Computed values

According to DFT (r2SCAN), NiAs-type MnSe (P63/mmc) (+2% biaxial strain in the (0001) plane) has a calculated minimum direct band gap of 1.521 eV. When MnSe (F-43m) is measured, the band gap is 3.4 eV (film).

According to WC, tetragonal YNbO4 (P-4m2, #115) has a calculated minimum direct band gap of 2.214 eV. In experiments on YNbO4 (C2/c), the optical gap is 4.3 eV (luminescence excitation spectrum).

At the DFT (PBEsol) level, cubic PbHfO3 (Pm-3m) shows a calculated minimum direct band gap of 2.393 eV. In experiments on PbHfO3 (perovskite, Pbam), the band gap is 3.4 eV (optical measurement).

According to HSE06@PBE, cubic BaCl2 (Fm-3m, #225) has a calculated minimum direct band gap of 6.864 eV.

At the DFT (r2SCAN) level, rhombohedral LiMnF3 (R-3, #148) ((11-20) in-plane biaxial strain of -1.5%) shows a calculated minimum direct band gap of 3.772 eV.

At the PBE0@PBE level, Cd2SSe (P3m1) shows a calculated minimum direct band gap of 2.132 eV.

According to WC, tetragonal BaSr2Ti3O9 (P4/mmm, #123) has a calculated minimum direct band gap of 2.076 eV.

At the PBE+D3(BJ) level, monoclinic Zr2Se3S (Cm, #8) ((100) biaxial strain, ε∥ = +1%, ε⊥ = 0) shows a calculated minimum direct band gap of 0.274 eV.

At the HSE06@PBE level, cubic MgZnGa4O8 (F-43m, #216) shows a calculated minimum direct band gap of 4.746 eV. In experiments on Zn0.5Mg0.5Ga2O4 (alloy, spinel, Fd-3m), the band gap is 4.75 eV (single crystal).

According to HSE06@PBE, SiGe3O8 (C2) has a calculated minimum direct band gap of 5.504 eV.

According to DFT (r2SCAN), a free-standing 2D crystal of CaH2O2 (under an in-plane biaxial strain of +3%) has a calculated minimum direct band gap of 4.421 eV.

According to DFT (r2SCAN), AlN (Fm-3m) has a calculated minimum direct band gap of 6.474 eV. Experiment gives AlN (F-43m) a smallest direct gap of 5.93 eV (film, spectroscopic ellipsometry).

At the DFT (r2SCAN) level, Hf2N2S (P63/mmc) shows a calculated minimum direct band gap of 2.337 eV.

At the hybrid DFT (HSE06) level, monoclinic Sn2OF2 (C2/m, #12) ((100) in-plane biaxial strain of -1.6%) shows a calculated minimum direct band gap of 3.317 eV.

According to DFT (PBE), orthorhombic GeSiO4 (Pmma, #51) has a calculated minimum direct band gap of 3.819 eV.

According to LAK, CsSnBrI2 perovskite (P4/mmm, #123) ((001) in-plane biaxial strain of -0.75%) has a calculated minimum direct band gap of 0.501 eV. In the lab, CsSnBrI2 (alloy, Pm-3m) shows a band gap of 1.41 eV (film, 295 K, diffuse reflectance).

At the HSE03 level, LaLuIn2O6 (R32) shows a calculated minimum direct band gap of 4.030 eV.

According to HSE06@PBE, trigonal CdZn2S2Se (P3m1, #156) has a calculated minimum direct band gap of 2.342 eV.

At the HSE06@PBE level, orthorhombic Ga4P3As (Amm2, #38) ([100] axis strained uniaxially by +1.5%) shows a calculated minimum direct band gap of 2.006 eV.

At the DFT (PBEsol) level, rhombohedral Sc2GaAlO6 (R3, #146) shows a calculated minimum direct band gap of 4.766 eV.

According to HSE03, rhombohedral ScBi2AlO6 (R3, #146) has a calculated minimum direct band gap of 2.524 eV.

At the HSE06@PBE level, monoclinic Ag2PdP2O7 (C2/c, #15) ((010) in-plane biaxial strain of +1%) shows a calculated minimum direct band gap of 3.154 eV.

According to DFT (r2SCAN), monoclinic CdZn5O6 (Cm, #8) ((010) in-plane biaxial strain of -4.5%) has a calculated minimum direct band gap of 0.869 eV.

According to HSE06@PBE, monoclinic Mg2InAl3O8 (Cm, #8) ((100) in-plane biaxial strain of -2.4%) has a calculated minimum direct band gap of 5.087 eV.

At the DFT (PBE) level, half-Heusler ZrCoAs shows a calculated minimum direct band gap of 1.929 eV.

At the HSE06@PBE level, GaAlN2 (P3m1) shows a calculated minimum direct band gap of 3.775 eV.

According to GW (G₀W₀@PBE), rock salt MgS (Fm-3m, #225) (-1.5% [001] uniaxial strain, lateral dimensions fixed) has a calculated minimum direct band gap of 5.365 eV.

At the DFT (LDA) level, tetragonal Zn4SSeTe2 (P-42m, #111) shows a calculated minimum direct band gap of 1.150 eV.

At the DFT (LDA) level, W3MoSe4Te4 (Pmm2) (+2% uniaxial strain along [001], other dimensions held) shows a calculated minimum direct band gap of 0.801 eV.

According to HSE06@PBE, 3C-SiC (F-43m, #216) (+3% [110] uniaxial strain, lateral dimensions fixed) has a calculated minimum direct band gap of 5.439 eV. In experiments on unstrained SiC (3C, F-43m), the smallest direct gap is 6.0 eV (298 K).

At the RPBE level, WZ AlAs shows a calculated minimum direct band gap of 1.690 eV. Experiment gives AlAs (F-43m) a smallest direct gap of 3.0 eV (approximate).

According to HSE06@PBE, rhombohedral Sn3PtS8 (R-3m, #166) ((0001) in-plane biaxial strain of +0.8%) has a calculated minimum direct band gap of 1.812 eV.